Calculated properties

LDA gives hexagonal rhenium diboride (uniaxially strained by +1% along [1-100]) a DOS within ~0.2 eV of EF of 0.213 states/eV per atom.

rSCAN predicts that lithium nitridoferrate(III) (Li3FeN2) (Ibam) (applied [001]–[100] shear of +3.6%) has a DOS within ~0.4 eV of EF of 0.388 states/eV per atom, a spin polarization near the Fermi level of 44.94 % and a largest atomic spin magnetic moment of 1.979 μ_B.

PBEsol predicts that Al3As2Ga2InP4 (P1) has a formation energy from the elements of -0.42 eV atom⁻¹.

vdW-DF2 predicts that B1 barium monoselenide has a harmonic average of the effective mass of holes over crystal directions of 0.505 mₑ.

optB88-vdW gives Hf2ZrTiN4 (P2/m) (-1% biaxial strain in the (001) plane) a DOS within ~0.2 eV of EF of 0.369 states/eV per atom.

r²SCAN+rVV10 gives AlCoMoTi (Pmmm) (biaxially strained by -1.5% in the (010) plane) a V/N of 13.5 A^3/atom.

PBEsol predicts that Cu2Ni (Fm-3m) has a softest optical mode frequency at q = 0 (negative if unstable) of 187.4 1/cm.

r²SCAN+D4 predicts that As4Ba8H2O (I4/mmm) (uniaxially strained by +1% along [001]) has a calculated Eg (direct) of 0.936 eV.

PBEsol predicts that nickel antimonide sulfide (NiSbS) (P213) has a DOS within ~0.4 eV of EF of 0.439 states/eV per atom.

EAM (force field) predicts that Mo2Co (Fm-3m) (remark: doubtful: the cell is unstable against strain in DFT) has a polycrystalline longitudinal elastic wave velocity vl of 5.088 km s⁻¹, a shear sound speed (polycrystalline) of 2.149 km s⁻¹ and a Debye temperature from elastic wave velocities of 280.7 K.

EAM (force field) predicts that Al2PtTi (Pmc21) has a modulus of rigidity (Hill average) of 33.51 GPa, an E_Hill of 92.31 GPa, an isotropic Poisson ratio (VRH) of 0.378, a polycrystalline longitudinal elastic wave velocity vl of 4.728 km s⁻¹, a shear sound speed (polycrystalline) of 2.097 km s⁻¹ and a Debye temperature from elastic wave velocities of 278.6 K.

PBEsol gives CsCl-type RuTa a V/N of 15.5 A^3/atom. As measured, it has a volume of 16.19 Å³/atom (diffraction).